compound, space group, system, theory, remark, result, expt.
Cs2N2O3S3, "Pm, monoclinic", -, GGA-PBEsol, -, a 5.555 angstrom; cell parameter along the b axis 6.194 angstrom; c-axis lattice parameter 6.931 angstrom; density 3.064 g cm⁻³; average nearest-neighbor distance ⟨d_NN⟩ 1.786 angstrom; lattice angle β of the conventional cell 95.50 deg, -
HgZnSSe, "R3m, rhombohedral", -, MACE-MPA-0 (machine-learned potential), without LO-TO splitting, ω_max(Γ) 272 1/cm, -
Sn2GeSiO8, "Cmm2, orthorhombic", (001)-plane biaxial strain: +1%, GGA-PBE, -, hole conductivity effective mass (directional harmonic mean) 1.587 m₀; E_strained − E_unstrained 1.677 meV/atom; direction-averaged in-plane stress σ_ip (positive for tension) 2.828 GPa, -
Sn3N4, "P31c, trigonal", -, GGA-PBE, -, compression modulus 110 GPa, "Sn3N4 (γ, spinel, Fd-3m): bulk modulus = 149 GPa (equation of state)"
Ti5MoN6, "C2/m, monoclinic", -1.2% [001] uniaxial strain, r²SCAN, -, atomic volume 9.6 A^3/atom, -
SnReSe2Te2, "Pm, monoclinic", -, r²SCAN+rVV10, -, a 6.082 angstrom; cell parameter along the b axis 3.504 angstrom; c-axis lattice parameter 7.286 angstrom; density 7.712 g cm⁻³; average nearest-neighbor distance ⟨d_NN⟩ 2.606 angstrom; lattice angle β of the conventional cell 95.27 deg, -
Si3Ge2Sn, "P3m1, trigonal", "+2.25% strain along [1-100], no Poisson relaxation", GGA-PBE, -, E_strained − E_unstrained 4.312 meV/atom; uniaxial tensile stress (negative in compression) 2.667 GPa, -
KLaCrO3, C2, "+2.4% biaxial strain in the (001) plane, other dimensions held", HSE, -, maximum site-projected spin moment 2.798 μB, -
HfTaB2, "P4/mmm, tetragonal", in the HfTaC2 lattice, r²SCAN, -, compression modulus 315 GPa, -
ZrGeSi2O8, "P3m1, trigonal", -, r²SCAN, -, conduction-band effective mass 0.71 m₀, -
Ge4SSe2Te, "Pm, monoclinic", -, r²SCAN, doubtful: it includes the strain energy of another functional's geometry, formation enthalpy -0.14 eV atom⁻¹, -
Co3Ni4Al4, "P3m1, trigonal", -, MACE-MPA-0 (machine-learned potential), -, atomic volume 12.1 A^3/atom, -
YInN2, "R-3m, rhombohedral", at 3 gigapascals, AM05, -, calculated band-gap energy 1.81 eV, -
L10 NiFe, -, -, GGA-PBEsol, -, compression modulus 204 GPa, -
Sc3Si2N3O4, I-4m2, at 10 GPa, r²SCAN, -, volume change -3.611 %, -
cristobalite-like BPO4, -, (001)-plane biaxial strain: -0.8%, HSE06@PBE, -, calculated E_g^dir 9.701 eV, -
S, P3221, -0.75% biaxial strain in the (0001) plane, rev-vdW-DF2, -, frequency of the lowest Γ-point optical mode (negative values denote imaginary frequencies) 23.60 1/cm, -
Mg2ZnO3, "P-3m1, trigonal", (0001)-plane biaxial strain: +1.5%, rigid-ion Morse (force field), -, atomic volume 9.6 A^3/atom, -
2H-CuGaO2, -, -, DFT-LDA, -, calculated E_g^dir 1.713 eV, "CuGaO2 (Pna21): optical gap = 1.47 eV (at an unstated temperature, by diffuse reflectance, on a powder)"
SnZn2Se2Te, "P-3m1, trigonal", -, GGA-PBEsol, -, calculated band-gap energy 0.00 eV, -
A15 Mo3Pt, "Pm-3n, cubic", (111)-plane biaxial strain: +2%, GGA-PBE, -, atomic volume 15.9 A^3/atom, unstrained Mo3Pt (Pm-3n): volume = 15.50 Å³/atom (diffraction)
SnSi3Ge4, "Pmm2, orthorhombic", -, r²SCAN, -, atomic volume 23.0 A^3/atom, -
Pb2TiSnO6, "Pmm2, orthorhombic", +0.5% [100] uniaxial strain, r²SCAN, -, conduction-band effective mass 0.65 m₀, -
TiMoGeSi3, "C2, monoclinic", (001)-plane biaxial strain: -2.25%, RPBE, -, atomic volume 14.2 A^3/atom, -
Bi2FeAlO6, R3, +1% uniaxial strain along [0001], LDA+U, -, hole conductivity effective mass (directional harmonic mean) 1.926 m₀; maximum site-projected spin moment 4.194 μB, -
ScHO2, "P63/mmc, hexagonal", -, PBE0, -, calculated band-gap energy 6.22 eV, -
orthorhombic ZnGeN2, "Pna21, orthorhombic", (001)-plane biaxial strain: -1%, GGA-PBE, -, atomic volume 11.6 A^3/atom, unstrained ZnGeN2 (Pna21): volume = 11.40 Å³/atom (diffraction)
In3AlN4, "P-43m, cubic", in the Ga3AlN4 lattice, GGA-PBEsol, -, average nearest-neighbor distance ⟨d_NN⟩ 1.851 angstrom; average distance from the In site to its 4 nearest neighbors 1.997 angstrom, -
HfWO5, I4mm, -, r²SCAN, -, atomic volume 19.2 A^3/atom, -
InAl2N3, "Cm, monoclinic", (010)-plane biaxial strain: +3%, GGA-PBEsol, -, calculated band-gap energy 1.17 eV, -
HfTa2O6, "P-3m1, trigonal", -, GGA-PBEsol, -, density 11.59 g cm⁻³; average nearest-neighbor distance ⟨d_NN⟩ 2.122 angstrom; a 3.581 angstrom; c-axis lattice parameter 8.212 angstrom; average distance from the Ta site to its 8 nearest neighbors 2.139 angstrom, -
Zn2STe, "P3m1, trigonal", -, DFT-LDA, -, hole conductivity effective mass (directional harmonic mean) 0.223 m₀, -